DFT results

At the DFT (r2SCAN) level, Cs$_{2}$AgVTeS$_{3}$ in Cc shows a density of 3.94 g/cm³, an energy above competing phases of 34 meV/atom and a cohesive energy of 3.58 eV/atom.
At the DFT (r2SCAN) level, RbGd$_{2}$H$_{2}$S$_{2}$(0001) in R-3m shows a work function of 1.84 eV.
At the DFT (r2SCAN) level, cubic perovskite CaNiH$_{3}$ shows a shear modulus of 60 GPa and a Young's modulus of 151 GPa.
According to DFT (PBEsol), Nb4O5 in I4/m has a volume of 10.7 Å³ per atom. In the lab, Nb4O5 (P42/nmc) shows a volume of 11.83 Å³/atom (diffraction).
According to r²SCAN+U, TiV$_{2}$MoO$_{10}$ in P2$_{1}$ has a volume of 15.3 Å³ per atom.
At the r²SCAN+rVV10 level, LiTl$_{5}$Ag$_{4}$S$_{10}$ in I-4 shows a density of 5.95 g/cm³, an energy above competing phases of 17 meV/atom and a cohesive energy of 3.15 eV/atom.
According to DFT (r2SCAN), Zr$_{2}$RuSb$_{2}$ in F-43m has a bulk modulus of 111 GPa.
According to DFT (r2SCAN), Fe$_{4}$Pd$_{4}$B in I4/mmm has a largest atomic moment of 3.39 μB, a magnetisation of 1.25 T, a size of the spin polarisation at Fermi level of 61 % and a lead of parallel spins over the best other order of 37 meV per magnetic atom.
According to r²SCAN+rVV10, LiHgGaF$_{6}$ in P-31c has an energy of formation of -2.58 eV per atom.
At the the study of a defect (r²SCAN, against HSE06's band edges, with one trapped carrier's self-interaction removed) level, substitutional aluminum on the silicon site in SiSe$_{2}$ in I-42d shows a defect's formation energy in mid-gap, under the growth that favours it of -0.18 eV.
According to r²SCAN+rVV10, InAl2As3 in Cc has a shear modulus of 39 GPa and a Young's modulus of 98 GPa.
At the DFT (r2SCAN) level, K$_{2}$Zn$_{13}$S$_{14}$ in P-4m2 shows a volume of 20.2 Å³ per atom.
According to DFT (r2SCAN), Y$_{5}$Rh$_{4}$(001) in Pnma has a surface energy of 1.26 J/m².
According to DFT (r2SCAN), Ag$_{4}$HgGe$_{2}$S$_{7}$ in Cc has a bulk modulus of 51 GPa.
At the DFT (r2SCAN) level, Ti$_{5}$Ta$_{2}$Si$_{2}$N$_{10}$ in P-3m1 (NM calculation) shows a volume of 10.1 Å³ per atom.
At the r²SCAN+rVV10 level, Sc$_{5}$Te$_{4}$Se$_{4}$ in C2/m shows a bulk modulus of 50 GPa.